crystal & symmetry & theory & vL (polycrystal) [km/s] & speed of sound (shear waves, polycrystal) [km/s] & elastic-constant Debye temperature TD [K] & measured \\
\hline
zinc blende InP & F-43m, no. 216 & revPBE+D3(BJ) & 4.783 & 2.547 & 287.4 & longitudinal speed of sound = 4.99 km/s, transverse speed of sound = 3.08 km/s, Debye temperature = 321 K (zincblende, 0 K) \\
cubic GaAs & - & r2SCAN+D4 & 5.134 & 3.010 & 351.8 & longitudinal speed of sound = 5.09 km/s (298 K), transverse speed of sound = 3.35 km/s (300 K), Debye temperature = 344 K (0 K) \\
B1 InN & - & MS2 & 5.917 & 3.393 & 482.4 & InN (P63mc): Debye temperature = 660 K (298 K) \\
In3Al3AsP5 & Cm & PET-OMAD-S (machine-learned potential) & 5.438 & 2.935 & 342.0 & - \\
Ge2CSi7 & Cm & PET-OMAD-S (machine-learned potential) & 7.273 & 4.206 & 530.0 & - \\
In6SbAs4P & Cm, no. 8 & PBEsol & 3.986 & 2.125 & 230.9 & - \\
rock-salt NaBr & Fm-3m & TPSS & 3.241 & 1.891 & 207.8 & longitudinal speed of sound = 3.28 km/s (at 298 K), transverse speed of sound = 1.89 km/s (at 298 K), Debye temperature = 213.4 K (rock salt, 298 K, from elastic constants, Hill average of room-temperature elastic constants) \\
fcc Pt & - & PBE & 3.949 & 1.635 & 220.2 & longitudinal speed of sound = 4.131 km/s (298 K, quasi-isotropic), transverse speed of sound = 1730 m/s (293 K), Debye temperature = 229 K (calorimetric, low-temperature limit) \\